Computed values

Ca2CrP3 (P-1), -2% biaxial strain in the (001) plane
functional: PET-OMAD-S (machine-learned potential)
volume: 18.4 A^3/atom

TaCu₃ (Fm-3m)
functional: PET-OMAD-S (machine-learned potential)
volume: 12.9 A^3/atom

Hf₂Ti₂In (Pmmm)
functional: r2SCAN meta-GGA
volume: 20.1 A^3/atom

Mg2La2Sb2C (I4/mmm)
functional: r2SCAN+D3(BJ)-ATM
volume: 24.9 A^3/atom

MnSn2O2Cl2 (C2/m), spins parallel
functional: DFT-LDA
volume: 18.5 A^3/atom

MgO (magnesium monoxide) (Pm-3m), at 4 GPa
functional: AFQMC
volume: 8.9 A^3/atom
experiment: MgO (Fm-3m) at ambient pressure: volume = 9.35 Å³/atom (300 K, diffraction)

Ru₃Ni₃GeSi₅ (P4mm)
functional: GGA-PBEsol
volume: 12.4 A^3/atom

LaYSbBi (R3m)
functional: HSE06 hybrid DFT
volume: 33.0 A^3/atom

K₂CuTlF₆ (Fm-3m)
functional: r2SCAN meta-GGA
volume: 16.0 A^3/atom

CuAlS₂ (copper aluminium disulphide) (Fdd2)
functional: CHGNet 0.3.0+D3(BJ) (machine-learned potential)
volume: 17.9 A^3/atom
experiment: CuAlS2 (I-42d): volume = 18.57 Å³/atom (diffraction)

C2H6Cu (P21/c)
functional: HSE06+D3(BJ)
volume: 7.5 A^3/atom

15R-zinc monosulfide, -1.5% uniaxial strain along [0001]
functional: PET-OMat-S (machine-learned potential)
volume: 20.1 A^3/atom
experiment: unstrained ZnS (15-layer polytype, R3m): volume = 19.85 Å³/atom (diffraction)

Pd₂Ge₃ (P6₃/mmc)
functional: PET-OMAD-S (machine-learned potential)
volume: 17.2 A^3/atom

Na₂ZnGeTe₄ (I-4)
functional: PET-OMat-S (machine-learned potential)
volume: 35.0 A^3/atom

bcc Sn (Im-3m), at 4.5 GPa
functional: MACE-MPA-0 (machine-learned potential)
volume: 25.4 A^3/atom
experiment: Sn (I41/amd) at ambient pressure: volume = 27.05 Å³/atom (diffraction)

KCN₅O₂ (Cc)
functional: GGA-PBEsol
volume: 14.0 A^3/atom

NiIrPt4Al8 (P2/m)
functional: r2SCAN meta-GGA
volume: 15.0 A^3/atom

CsNaOsO₄ (I-4)
functional: SOGGA11-X
volume: 23.7 A^3/atom

BaCeGe₂ (Cmcm)
functional: r2SCAN meta-GGA
remark: doubtful
volume: 29.6 A^3/atom

IrPt5 (C2/m), at 4 GPa
functional: r2SCAN meta-GGA
volume: 14.9 A^3/atom

gamma-TeO2 (P212121), +2% uniaxial strain along [001]
functional: GGA-PBEsol
volume: 15.1 A^3/atom
experiment: unstrained TeO2 (P212121): volume = 15.23 Å³/atom (diffraction)

Ca₃Fe₂PbO₉ (P-3m1)
functional: GGA-PBEsol
volume: 12.4 A^3/atom

MgHg₂Zn₂Te₅ (R3m), R3m order with 43% unlike pairs
functional: PET-OMat-S (machine-learned potential)
volume: 33.4 A^3/atom

Hf₃ZrC₂S₂ (P-6m2), P-6m2 order with 15% unlike pairs
functional: r2SCAN meta-GGA
volume: 15.0 A^3/atom